DFT results

Calculations on hcp Y with DFT-LDA yield a mean density of states in a window of roughly ±0.4 eV centred on EF of 1.643 states/eV per atom.
With DFT (PBEsol), we obtain for a neutral titanium-site vacancy (site 1 of 2) in ZrTi3Si8 (space group Cm, monoclinic) (24-atom cell) a mean density of states in a window of roughly ±0.4 eV centred on EF of 0.309 states/eV per atom.
With r2SCAN+SOC, we obtain for a neutral native rhenium interstitial in MoReS2Te2 (space group Imm2, orthorhombic) (24-atom cell) a mean density of states in a window of roughly ±0.4 eV centred on EF of 0.345 states/eV per atom.
Calculations on Ni6As2P (space group P-6, hexagonal) with r2SCAN meta-GGA yield a mean density of states in a window of roughly ±0.4 eV centred on EF of 0.531 states/eV per atom.
Calculations on antimony on the silicon site (site 1 of 4) in Sn2Si4C5Ge (space group Cm, monoclinic) (1 in 12) with DFT (PBEsol) yield a mean density of states in a window of roughly ±0.4 eV centred on EF of 0.127 states/eV per atom.
Calculations on Bi substituting for Ta (6-fold site) in W2Ta2S3Te3Se2 (space group P3m1) (25% Bi) with optB88-vdW yield a mean density of states in a window of roughly ±0.4 eV centred on EF of 0.478 states/eV per atom.
With r2SCAN meta-GGA, we obtain for lithium on the nickel site in NiAl (space group R-3m, rhombohedral) (1 in 16) a mean density of states in a window of roughly ±0.4 eV centred on EF of 0.454 states/eV per atom.
Calculations on Cl substituting for S (site 2 of 3) in Pt2S3Te (space group P3m1) (1 in 12) with PBE+D3(BJ) yield a mean density of states in a window of roughly ±0.4 eV centred on EF of 0.282 states/eV per atom.
Calculations on PbCdS2 (space group P4/mmm, tetragonal) with r2SCAN meta-GGA yield a mean density of states in a window of roughly ±0.4 eV centred on EF of 0.106 states/eV per atom.
With WC, we obtain for diamond-cubic Ge (remark: doubtful) a mean density of states in a window of roughly ±0.4 eV centred on EF of 0.034 states/eV per atom.
Calculations on bismuth on the titanium site (site 2 of 2) in HfWTi2O8 (space group Cmm2, orthorhombic) (1 in 4) with DFT (PBEsol) (remark: doubtful) yield a mean density of states in a window of roughly ±0.4 eV centred on EF of 0.365 states/eV per atom.
Calculations on 4H(b)-TaSe2 with optB86b-vdW (remark: doubtful) yield a mean density of states in a window of roughly ±0.4 eV centred on EF of 0.536 states/eV per atom.
With DFT (PBE), we obtain for Si4C3Ge (space group P-43m) (remark: doubtful) a mean density of states in a window of roughly ±0.4 eV centred on EF of 0.115 states/eV per atom.
With r2SCAN meta-GGA, we obtain for a two-dimensional crystal of TaMoS4 a mean density of states in a window of roughly ±0.4 eV centred on EF of 0.424 states/eV per atom.
Calculations on MoSeTe (space group Pnma) with PBE+D3(BJ) yield a mean density of states in a window of roughly ±0.4 eV centred on EF of 0.332 states/eV per atom.
Calculations on RuIrBr6 (space group P-31m) with r2SCAN meta-GGA yield a mean density of states in a window of roughly ±0.4 eV centred on EF of 0.334 states/eV per atom.
Calculations on face-centered cubic Co with AM05 yield a mean density of states in a window of roughly ±0.4 eV centred on EF of 1.183 states/eV per atom, a spin polarisation of the electronic states near the Fermi level of -64.32 % and a maximum local spin moment of 1.642 Bohr magnetons. As measured, Co (cubic close-packed (fcc), nanocrystalline, Fm-3m) has an ordered moment of 1.8 μB (film, 21.6 nm, for Co, 300 K, SQUID magnetometry).
With DFT (PBEsol), we obtain for AgVOSe (space group Pmm2) a mean density of states in a window of roughly ±0.4 eV centred on EF of 0.531 states/eV per atom, a spin polarisation of the electronic states near the Fermi level of 53.84 % and a maximum local spin moment of 1.743 Bohr magnetons.
Calculations on fluorine on the nitrogen site (next to 6 Zr) in HfZr2N3 (space group P-3m1, trigonal) (16.7% F) with PBE+SOC yield a mean density of states in a window of roughly ±0.4 eV centred on EF of 0.388 states/eV per atom.
Calculations on SnSi5C4Ge2 (space group P1, triclinic) with DFT (PBEsol) yield a mean density of states in a window of roughly ±0.4 eV centred on EF of 0.140 states/eV per atom.
With DFT (PBEsol), we obtain for zinc on the copper site in fluorite-type Al2Cu (1 in 8) a mean density of states in a window of roughly ±0.4 eV centred on EF of 0.274 states/eV per atom.
Calculations on bismuth on the tin site in Zr4CdSnC2 (space group P-6m2, hexagonal) (1 in 4) with DFT (PBEsol) yield a mean density of states in a window of roughly ±0.4 eV centred on EF of 0.476 states/eV per atom.
Calculations on H substituting for N (next to 2 Nb and 4 Ti) in Ti2NbVN4 (space group Pmmm) (6.25% H) with r2SCAN meta-GGA yield a mean density of states in a window of roughly ±0.4 eV centred on EF of 0.548 states/eV per atom.
Calculations on C15 ZrV2 (space group Fd-3m) with LAK yield a mean density of states in a window of roughly ±0.4 eV centred on EF of 2.019 states/eV per atom.
With DFT (PBEsol), we obtain for tungsten on the molybdenum site (site 2 of 2) in NbMo2TiN4 (space group P2/m, monoclinic) (25% W) a mean density of states in a window of roughly ±0.4 eV centred on EF of 0.331 states/eV per atom.
Calculations on neutral germanium on the silicon site in SnGe4Si (space group P3m1, trigonal) (24-atom cell) with optB86b-vdW yield a mean density of states in a window of roughly ±0.4 eV centred on EF of 0.079 states/eV per atom.
With BLYP, we obtain for P substituting for O in Zr3O (space group R-3c) (1 in 8) a mean density of states in a window of roughly ±0.4 eV centred on EF of 0.713 states/eV per atom.
With PBE+D3(BJ), we obtain for antimony on the selenium site (next to 3 Mo) in TaMoS2Se2 (space group R3m, rhombohedral) (1 in 8) (remark: doubtful) a mean density of states in a window of roughly ±0.4 eV centred on EF of 0.466 states/eV per atom.
With DFT (PBEsol), we obtain for silver on the ruthenium site (site 1 of 2) in WMoRu6 (space group P-6m2, hexagonal) (16.7% Ag) a mean density of states in a window of roughly ±0.4 eV centred on EF of 0.764 states/eV per atom.
With r2SCAN+rVV10, we obtain for the neutral carbon interstitial in NiSi (space group Pmmn, orthorhombic) (32-atom cell) a mean density of states in a window of roughly ±0.4 eV centred on EF of 0.289 states/eV per atom.
Calculations on cubic ZrH2 with DFT (PBEsol) yield a mean density of states in a window of roughly ±0.4 eV centred on EF of 0.388 states/eV per atom.
Calculations on Fe substituting for Co in Co2ZrSi2 (space group I4/mmm) (25% Fe) with DFT (PBE) yield a mean density of states in a window of roughly ±0.4 eV centred on EF of 0.604 states/eV per atom.